## BaTi2O5 (#5)
LDA+U results
calculated Eg (direct): 2.893 eV

## YTaO4 (#115), 6 GPa
HSE06@PBE results
calculated Eg (direct): 4.816 eV
lab value: YTaO4 (C2/c) at ambient pressure: optical gap 5.0 eV (single crystal, absorption edge from Tauc plots of polarized transmittance)

## GeTiO4 (P-4m2)
DFT-r2SCAN results
calculated Eg (direct): 2.643 eV

## zinc-blende AlAs (#216), uniaxial [111] strain of -0.75%
GW (G₀W₀@PBE) results
calculated Eg (direct): 2.935 eV
lab value: unstrained AlAs (F-43m): smallest direct gap 3.13 eV (Γ point)

## LaLuAl2O6 (#123), using the LaFeAl2O6 cell parameters
optB88-vdW results
calculated Eg (direct): 3.719 eV

## Rb2PNO6 (Pm)
HSE06@PBE results
calculated Eg (direct): 5.126 eV

## CaBaZr2O6 (#123)
DFT-PBE results
calculated Eg (direct): 3.546 eV

## Ga3InO6 (#146)
DFT-r2SCAN results
calculated Eg (direct): 2.615 eV
lab value: In0.5Ga1.5O3 (alloy, monoclinic beta-Ga2O3 type (dominant), C2/m): band gap 4.55 eV (film)